Computed values

Sc2YAlN4 (P4/mmm) (on the lattice of Sc2InAlN4) was studied in PBEsol0, where its calculated band gap Eg equals 1.68 eV.
NiAs-type NiTe was studied in MACE-MPA-0 (machine-learned potential), where its V/N equals 18.7 Å³/atom. Experimentally, it has a volume of 18.15 Å³/atom (diffraction).
Li2Fe3TeO8 (P63mc) (+3% biaxial strain in the (0001) plane) was studied in DFT-PBE, where its net spin moment equals 0.99 μ_B/atom.
Within DFT-PBEsol, Ta3Si5 (Pmmm) (on the lattice of Ta3Ge5) is found to have an electronic density of states near the Fermi level (within about 0.2 eV) of 0.440 states/eV per atom.
Within PW91, Pb2TiNbO6 (P4/mmm) is found to have an E_f of -2.22 eV atom⁻¹.
Within DFT (r2SCAN), Ge3Si (P-4m2) (+2% uniaxial strain along [001]) is found to have a strain-induced change in total energy of 3.252 meV/atom and a tension-positive uniaxial stress of 2.275 GPa.
Within DFT (LDA), Ta3CN2 (Ima2) (remark: doubtful: it includes the strain energy of another functional's geometry) is found to have an E_f of -1.31 eV atom⁻¹.
Within rev-vdW-DF2, MnBi2Te4 (R-3m) (+3% biaxial strain in the (0001) plane) is found to have a V/N of 32.4 Å³/atom. When unstrained MnBi2Te4 (R-3m) is measured, the volume is 31.69 Å³/atom (diffraction).
Within SevenNet-0 (machine-learned potential), CoPtNi3Al3 (Pm) is found to have a min. optical phonon freq. at Γ (imag. as negative) of 72.33 cm-1.
cubic perovskite YAlO3 (Pm-3m) (at 7.5 GPa) was studied in LDA (VWN), where its CBM effective mass equals 0.44 mₑ.
Within DFT-PBE, Ca2PbO4 (Pbam) is found to have a calculated Eg (direct) of 1.652 eV.
Within DFT-PBE, Cs2SnPbCl3Br3 (Pm) (at 3 GPa) (remark: doubtful) is found to have a minimum first-shell coordination distance d_min of Cl of 2.729 angstrom and a distance from Cl to its farthest first-shell neighbor of 2.832 angstrom.
Nb2CoNiSi2 (R-3m) (on the lattice of W2CoNiSi2) was studied in DFT (r2SCAN), where its electronic density of states near the Fermi level (within about 0.2 eV) equals 0.729 states/eV per atom.
MoSeTe (P-6m2) was studied in optB88-vdW, where its E_f equals -0.43 eV atom⁻¹.
Within LDA+U, BaSrTi2O6 (I4mm) (+4.5% uniaxial strain along [100]) is found to have a calculated band gap Eg of 2.05 eV. When Ba0.5Sr0.5TiO3 (alloy, Pm-3m) is measured, the optical gap is 3.96 eV (film).
Si2GeC (P-4m2) (-1.6% uniaxial strain along [110]) was studied in DFT-PBE, where its electronic density of states near the Fermi level (within about 0.2 eV) equals 0.208 states/eV per atom, its average electron speed at the Fermi level equals 5.075 10⁵ m/s, its strain-induced change in total energy equals 1.814 meV/atom and its tension-positive uniaxial stress equals -2.325 GPa.
Ir2Pd (I4/mmm) (-1.6% biaxial strain in the (001) plane) was studied in PET-OMat-S (machine-learned potential), where its V/N equals 14.5 Å³/atom.
CdSnHg2Se4 (Pmmm) (-3% biaxial strain in the (001) plane) was studied in DFT-PBEsol, where its distance from Se to its farthest first-shell neighbor equals 2.899 angstrom and its relative change in the (001) interplanar spacing equals 3.338 %.
Within DFT-PBEsol, Rh (Fm-3m) (at 12 GPa) is found to have a length of lattice vector a of 3.733 angstrom, a D_calc of 13.14 g/cm³, a mean distance to the closest neighbouring atom of 2.640 angstrom, a minimum first-shell coordination distance d_min of Rh of 2.640 angstrom, a distance from Rh to its farthest first-shell neighbor of 2.640 angstrom and a (V − V0)/V0 of -3.627 %. Measurements on Rh (fcc, Fm-3m) at ambient pressure find a = 3.8 Å (298 K) and a density of 12.44 g/cm³ (293 K).
Within r2SCAN+D3(BJ)-ATM, MgSiO3 (C2/m) (+2.25% uniaxial strain along [010]) is found to have a hole effective mass mh* harmonically averaged over directions of 2.474 mₑ, a strain-induced change in total energy of 5.246 meV/atom and a tension-positive uniaxial stress of 7.449 GPa.
Si2GeSn (P-4m2) (-1% biaxial strain in the (001) plane) was studied in GFN1-xTB (tight binding) (remark: without LO-TO splitting), where its highest-frequency Γ mode without LO–TO splitting equals 353 cm-1.
half-Heusler YPtSb (-1% biaxial strain in the (001) plane) was studied in r2SCAN+SOC (remark: without LO-TO splitting), where its highest-frequency Γ mode without LO–TO splitting equals 192 cm-1.
Mn2Co4GeSb (R-3m) (-2% biaxial strain in the (0001) plane) was studied in DFT (LDA) (remark: doubtful), where its electronic density of states near the Fermi level (within about 0.2 eV) equals 0.786 states/eV per atom and its strain-induced change in total energy equals 11.82 meV/atom.
Within DFT (r2SCAN), Laves phase KBi2 is found to have a V/N of 36.2 Å³/atom.